Calculated properties

| Crystal | Space group | System | measured | Functional | Remark | Result |
|---|---|---|---|---|---|---|
| Ni2PtSn4 | R-3m, no. 166 | neutral native Sn interstitial, 28-atom cell, chemical potentials of the pure elements | - | PET-MAD-S 1.6 (machine-learned potential) | - | formation enthalpy 2.12 eV |
| AgINi2O6 | R3, no. 146 | neutral Ni antisite on the Ag site, supercell of 40 atoms | - | MS0 | - | computed occupied-unoccupied gap 0.000 eV |
| beta-SiZr | - | Cd replacing Zr, doped with 12.5% cadmium | - | hybrid DFT (HSE06) | - | D(E) averaged from about 0.4 eV below to about 0.4 eV above E_F 0.314 states/eV per atom |
| AgEuFSe | - | (101)-oriented slab, approximately 11 Å thick, with Te on the outermost Se sites | - | DFT (r2SCAN) | - | net spin moment 1.75 Bohr magnetons per atom |
| BrCl5Rb2Sn | I4mm, no. 107 | - | - | PET-OMat-S+D3(BJ) (machine-learned potential) | - | S-wave velocity of the polycrystalline material 1.451 km s⁻¹; Debye temperature (elastic) 155.1 K |
| As3Bi4 | R-3m, no. 166 | neutral native As interstitial, supercell of 28 atoms | - | DFT (r2SCAN) | - | D(E) averaged from about 0.4 eV below to about 0.4 eV above E_F 0.483 states/eV per atom |
| ZrNb3V8 | P3m1 | Hf substituting for V (site 2 of 4), 1 in 24 | - | hybrid DFT (HSE06) | - | D(E) averaged from about 0.4 eV below to about 0.4 eV above E_F 0.867 states/eV per atom |
| Al2B2Fe2Pd | Cmmm, no. 65 | - | - | DFT-PBEsol | - | aggregate compressional wave velocity V_P 6.918 km s⁻¹; S-wave velocity of the polycrystalline material 3.793 km s⁻¹; Debye temperature (elastic) 577.8 K |
| Si3U | Pm-3m, no. 221 | - | volume = 16.36 Å³/atom (diffraction) | r²SCAN+rVV10 | - | cell volume per atom 16.0 Å^3/atom |
| Ga2NTa4 | Pbam, no. 55 | - | - | DFT-PBEsol | - | cell volume per atom 15.2 Å^3/atom |
| Pd2Sn | Pnma, no. 62 | (010) surface, 6.5 Å thick film | - | BLYP | doubtful: it includes the strain energy of another functional's geometry | surface energy 0.58 J/m^2 |
| TaNb2W2Mo | Cmmm | (100) surface, 9.6 Å film | - | DFT (r2SCAN) | - | average nearest-neighbor distance 2.660 Å; extent of the slab's atomic coordinates along the surface normal 8.052 Å; closest atom–atom distance 2.563 Å |